Si4 Ti1 Zr1 [Amm2, No. 38], (0 1 0) slab, thickness t = 3.6 Å
functional: DFT (PBEsol)
work function Φ: 4.40 eV

EuGe2-type SrGe₂, neutral native Sr interstitial, 27-atom host supercell, Ge-rich regime
functional: RPBE+D3
remark: doubtful: it includes the strain energy of another functional's geometry
defect formation enthalpy ΔH_f: 5.37 eV

Cd5 S2 Se2 Te1 [Imm2, No. 44]
functional: DFT (PBEsol)
bulk elastic modulus: 53 GPa

Cs1 I3 [Pnma, No. 62], (0 0 1) slab, thickness t = 5.2 Å
functional: HSE06 hybrid DFT
calculated minimum direct energy gap: 3.069 eV
observed: bulk Cs1 I3 (Pnma): band gap = 1.79 eV (single crystal)

As3 Br3 Sb4 [P1̄, No. 2], neutral missing Sb atom (site 2 of 2), 40-atom cell, chemical potentials of the pure elements
functional: r2SCAN meta-GGA
remark: doubtful: it includes the strain energy of another functional's geometry
defect formation enthalpy ΔH_f: 0.17 eV

TiNbO4, (010) film, about 10 Å thick ({110} on the underlying tetragonal axes), with S for the outermost O
functional: DFT-LDA
near-Fermi-level density of states (DOS, window half-width ≈ 0.2 eV): 0.548 states/eV per atom

Al2 Ga1 P3 [P3m1, No. 156], (112̄0) slab, thickness t = 5.8 Å
functional: MS2
calculated minimum direct energy gap: 0.756 eV

Al1 Sb1 [Cmc2₁, No. 36], neutral Al-on-Sb antisite defect, -1% biaxial strain in the (101̄0) plane, 32-atom supercell
functional: DFT (PBE)
mean radial displacement of the defect's first coordination shell (positive outward): -0.095 Å
largest displacement magnitude among host-lattice atoms: 0.134 Å

Br4 Cd1 Pb1 [P2/m, No. 10]
functional: rev-vdW-DF2
formation energy from the elements: -1.10 eV atom⁻¹

Ga1 Ge1 O7 Sc1 Si1 [P1, No. 1]
functional: r2SCAN meta-GGA
formation energy from the elements: -2.65 eV atom⁻¹

NbMoSe4 [Pmma], sheet, 3 layers
functional: DFT-LDA
near-Fermi-level density of states (DOS, window half-width ≈ 0.2 eV): 0.650 states/eV per atom

Al1 In2 Sb3 [P3m1, No. 156], (112̄0) slab, thickness t = 4.5 Å
functional: PET-OMat-S (machine-learned potential)
E_surf: 0.33 J/m2

Ge1 Sb2 Se4 [R3m, No. 160], two-dimensional crystal, layer count 1
functional: rev-vdW-DF2
formation energy from the elements: -0.20 eV atom⁻¹

C1 N3 Ta2 V2 [Fmm2, No. 42]
functional: MACE-MPA-0 (machine-learned potential)
Voigt–Reuss–Hill shear modulus: 116.8 GPa
polycrystalline Young's modulus (Hill): 309.4 GPa
maximum phonon frequency at Γ (simulation cell): 528.5 cm⁻¹
mixing energy relative to TaVN₂ and TaVC₂ in the Pmm2 structure: 30.65 meV per atom
Poisson's ratio from the Hill-averaged bulk and shear moduli: 0.324
polycrystalline longitudinal sound velocity: 6.480 km s⁻¹

Al3 Ga1 O6 [R3̄, No. 148], neutral missing Al atom (site 1 of 2), 40-atom cell, chemical potentials of the pure elements
functional: MACE-MPA-0 (machine-learned potential)
defect formation enthalpy ΔH_f: 11.92 eV

Ag3 Cu1 I4 [P4̄3m, No. 215]
functional: GFN1-xTB (tight binding)
hole eff. mass (directional harmonic avg.): 0.709 m_e
Voigt–Reuss–Hill shear modulus: 10.81 GPa
polycrystalline Young's modulus (Hill): 30.03 GPa
maximum phonon frequency at Γ (simulation cell): 172.4 cm⁻¹
mixing energy relative to CuI and AgI in the F4̄3m structure: -8.194 meV per atom

As1 Ga1 In1 P1 [R3m, No. 160], (112̄0) slab, thickness t = 8.1 Å
functional: r2SCAN meta-GGA
E_vac − E_VBM: 5.34 eV

Ca1 O6 Sn1 Sr1 Ti1 [Pmmm, No. 47]
functional: rigid-ion Morse (force field)
volume per atom: 12.5 Å3/atom

cubic perovskite BaSnO₃
functional: rigid-ion Morse (force field)
volume per atom: 14.0 Å3/atom
observed: volume = 13.87 Å³/atom (diffraction)

Cu1 Rh2 Se4 [I4₁/amd, No. 141], neutral missing Se atom, 28-atom simulation cell
functional: AM05
near-Fermi-level density of states (DOS, window half-width ≈ 0.4 eV): 0.443 states/eV per atom

Al1 As2 Ga2 P1 [Imm2, No. 44], (0 1 0) slab, thickness t = 5.9 Å
functional: DFT (PBEsol)
electron affinity χ: 5.13 eV

ilmenite-type LiTaO3 [R-3], W substituting for Ta, 12.5% W
functional: DFT (PBEsol)
net magnetic moment of the simulation cell (spin only): 1 Bohr magnetons
largest local spin magnetic moment μ_spin: 0.587 Bohr magnetons

Ga3P2As [P3m1]
functional: HSE06@PBE
calculated band gap: 2.04 eV

K2 O6 Ti1 W1 [Amm2, No. 38], substitutional Cl impurity at the O site (next to 1 W), 1 out of 18
functional: DFT (PBEsol)
substitutional energy: 1.91 eV